Co2Fe2Ni3 [Cm], on the lattice of Co2Pd2Ni3; HSE06; density of electronic states g(E) within roughly 0.2 eV on either side of the Fermi level: 0.293 states/eV per atom; DOS spin polarization near EF: -18.23 %; max. atomic spin moment ms: 3.448 Bohr magnetons
Sc5Ag4Al [P4/mmm]; GGA-PBEsol; density of electronic states g(E) within roughly 0.2 eV on either side of the Fermi level: 0.769 states/eV per atom
CaAgAl4Ge2 [R-3m]; GGA-PBEsol; density of electronic states g(E) within roughly 0.2 eV on either side of the Fermi level: 0.172 states/eV per atom
RhNiAl [P3m1]; r²SCAN; density of electronic states g(E) within roughly 0.2 eV on either side of the Fermi level: 0.830 states/eV per atom; DOS spin polarization near EF: -27.86 %; max. atomic spin moment ms: 0.921 Bohr magnetons
Au5Cd [P-62m], on the lattice of Au5Zn; OFR2; density of electronic states g(E) within roughly 0.2 eV on either side of the Fermi level: 0.268 states/eV per atom
Pt4Ni5 [I4/mmm], -0.8% biaxial strain in the (001) plane; GGA-PBEsol; density of electronic states g(E) within roughly 0.2 eV on either side of the Fermi level: 1.674 states/eV per atom; DOS spin polarization near EF: -48.85 %; max. atomic spin moment ms: 0.701 Bohr magnetons; strain energy: 1.543 meV per atom; average in-plane stress (σxx + σyy)/2 (tensile > 0): -2.329 GPa
Ta4Mo2C3 [P3m1]; GGA-PBEsol; density of electronic states g(E) within roughly 0.2 eV on either side of the Fermi level: 0.347 states/eV per atom
V5Ru4Co [P4/mmm]; r²SCAN (remark: doubtful: the average over energy may be far from the value at the Fermi level itself, and can even change the other way); density of electronic states g(E) within roughly 0.2 eV on either side of the Fermi level: 0.889 states/eV per atom
MnPtAl [P63/mmc]; r²SCAN; density of electronic states g(E) within roughly 0.2 eV on either side of the Fermi level: 0.318 states/eV per atom; DOS spin polarization near EF: -3.49 %; Voigt–Reuss–Hill shear modulus: 57.45 GPa; Hill-averaged Young's modulus: 153.4 GPa; elastic constant C11: 287.1 GPa; elastic constant C12: 141.3 GPa
Ru4Pd4Ni [I4/mmm], +1% uniaxial strain along [001]; r²SCAN; density of electronic states g(E) within roughly 0.2 eV on either side of the Fermi level: 1.435 states/eV per atom; strain energy: 0.966 meV per atom; σ (uniaxial, tension positive): 2.357 GPa
Sc2Rh4Zn2B [I4/mmm]; GGA-PBEsol; density of electronic states g(E) within roughly 0.2 eV on either side of the Fermi level: 0.421 states/eV per atom
SnV2S5Te [P3m1], +1.5% biaxial strain in the (0001) plane, other dimensions held; rev-vdW-DF2; density of electronic states g(E) within roughly 0.2 eV on either side of the Fermi level: 0.513 states/eV per atom; DOS spin polarization near EF: -55.79 %; max. atomic spin moment ms: 0.720 Bohr magnetons; strain energy: 5.086 meV per atom; average in-plane stress (σxx + σyy)/2 (tensile > 0): 2.735 GPa
D019 Fe3Ga; TM; density of electronic states g(E) within roughly 0.2 eV on either side of the Fermi level: 0.587 states/eV per atom; DOS spin polarization near EF: -27.57 %; max. atomic spin moment ms: 2.241 Bohr magnetons; vs measured: Fe3Ga (Fm-3m): ordered moment 2.5 μB (for Fe)
ordered ScZr0.5Ti0.5Co2 [P4/mmm], +3.6% biaxial strain in the (100) plane; GGA-PBEsol; density of electronic states g(E) within roughly 0.2 eV on either side of the Fermi level: 0.689 states/eV per atom; DOS spin polarization near EF: 18.81 %; max. atomic spin moment ms: 0.718 Bohr magnetons; strain energy: 24.89 meV per atom; average in-plane stress (σxx + σyy)/2 (tensile > 0): 7.218 GPa
Zr2Al3 [Fdd2], -1% biaxial strain in the (001) plane; MS-B86bl; density of electronic states g(E) within roughly 0.2 eV on either side of the Fermi level: 0.528 states/eV per atom; strain energy: 2.765 meV per atom; average in-plane stress (σxx + σyy)/2 (tensile > 0): -2.438 GPa
TiMo [C2/m]; LDA; density of electronic states g(E) within roughly 0.2 eV on either side of the Fermi level: 1.299 states/eV per atom